Within HSE06, a neutral P vacancy (VP) (next to 1 Al and 3 In) in Al3AsInP3 [R3m] (32-atom cell) is found to have a theoretical widest gap near the Fermi level of 0.989 eV and a theoretical gap between filled and empty levels of 0.000 eV.

Within HSE06+D3(BJ), a neutral Nb vacancy (VNb) in BrCl2NbO [C2] (30-atom cell) (remark: doubtful) is found to have a theoretical widest gap near the Fermi level of 1.721 eV.

Within evGW0@r2SCAN, Cd3HgS3Se [Amm2] is found to have a theoretical widest gap near the Fermi level of 1.085 eV and a theoretical gap between filled and empty levels of 1.085 eV.

tetragonal silver thiogallate was studied in RS-DDH, where its theoretical widest gap near the Fermi level equals 2.318 eV and its theoretical gap between filled and empty levels equals 2.318 eV. As measured, it has a band gap of 2.69 eV (chalcopyrite, 300 K, direct).

A neutral native O interstitial (O(i)) in Ba2O8SrV2 [R-3m] (26-atom cell) was studied in HSE06, where its theoretical widest gap near the Fermi level equals 2.386 eV, its theoretical gap between filled and empty levels equals 2.065 eV, its net spin moment of the cell equals 2 μB and its largest spin moment on one atom equals 1.222 μB.

In-site Hg (HgIn) in 3R-silver indium oxide (1 in 7) was studied in HSE06, where its theoretical widest gap near the Fermi level equals 1.208 eV, its theoretical gap between filled and empty levels equals 0.000 eV and its largest spin moment on one atom equals 0.066 μB. Measurements on undoped AgInO2 (3-layer polytype, R-3m) find a band gap of 2.05 eV (powder, diffuse reflectance).

Within HSE06@PBE, a neutral S-on-Sn antisite (SSn) in 2H-tin(IV) sulfide (27-atom cell) is found to have a theoretical widest gap near the Fermi level of 2.086 eV and a theoretical gap between filled and empty levels of 2.086 eV. In experiments on SnS2 (P-3m1), the band gap is 2.2 eV (n-type).

Within PBE0, O-site F (FO) (site 3 of 5) in weberite-type Gd3O7Ta [C222_1] (1 in 28) is found to have a theoretical widest gap near the Fermi level of 4.438 eV, a theoretical gap between filled and empty levels of 1.384 eV and a largest spin moment on one atom of 6.937 μB.

Within HSE06, Cu-site Na (NaCu) in 2H-CuO2Sc [P6_3/mmc] (1 in 8) is found to have a theoretical widest gap near the Fermi level of 3.621 eV and a theoretical gap between filled and empty levels of 3.621 eV. As measured, undoped CuO2Sc (phase not stated) has an optical gap of 3.3 eV.

Sn3F8 [P21/c] was studied in HSE06, where its theoretical widest gap near the Fermi level equals 4.467 eV and its theoretical gap between filled and empty levels equals 4.467 eV.

Within HSE06, O-site C (CO) (site 3 of 4) in CaGe2O5 [Pbam] (1 in 20) is found to have a theoretical widest gap near the Fermi level of 2.010 eV and a theoretical gap between filled and empty levels of 2.010 eV.

Within r²SCAN, a neutral F vacancy (VF) (5-fold site) in F5Fr4Tl [I4] (40-atom cell) is found to have a theoretical widest gap near the Fermi level of 3.175 eV and a theoretical gap between filled and empty levels of 1.135 eV.

Within HSE06, In2AlAs3 [P63mc] is found to have a theoretical widest gap near the Fermi level of 1.008 eV and a theoretical gap between filled and empty levels of 1.008 eV.

PbSnSSe [Pm] was studied in HISS, where its theoretical widest gap near the Fermi level equals 1.194 eV and its theoretical gap between filled and empty levels equals 1.194 eV.

Mg-site Sr (SrMg) (4-fold site) in Mg2Mo3O8 [P6_3mc] (1 in 4) was studied in HSE06 (remark: doubtful: this method may have relaxed the cell to another structure than the given one), where its theoretical widest gap near the Fermi level equals 1.810 eV and its theoretical gap between filled and empty levels equals 1.810 eV.

Within HSE06+SOC, CdMg3Se6Zn2 [Cm] is found to have a theoretical widest gap near the Fermi level of 2.527 eV and a theoretical gap between filled and empty levels of 2.527 eV.